Computed values

We ran HSE06 hybrid DFT on sodium lanthanum oxide (space group I4_1/amd, tetragonal) and found that its calculated E_gap is 4.56 eV. When the (11-20) surface of InGaN2 (space group P3m1) (10.1 Å film) is calculated with DFT (PBEsol), the ⟨d_NN⟩ is 1.959 Å, the film thickness measured between the outermost atomic centers is 8.755 Å and the min. internuclear distance is 1.850 Å. When TiCeS2 (space group R-3m, rhombohedral) is calculated with DFT (PBEsol), the mean Fermi velocity ⟨v_F⟩ is 2.147 10⁵ m/s. Experimentally, C (P63/mmc) has a volume of 5.66 Å³/atom (diffraction). When lonsdaleite (C) (space group P63/mmc) is calculated with PET-MAD-S 1.6 (machine-learned potential), the V/N is 5.7 Å³/atom.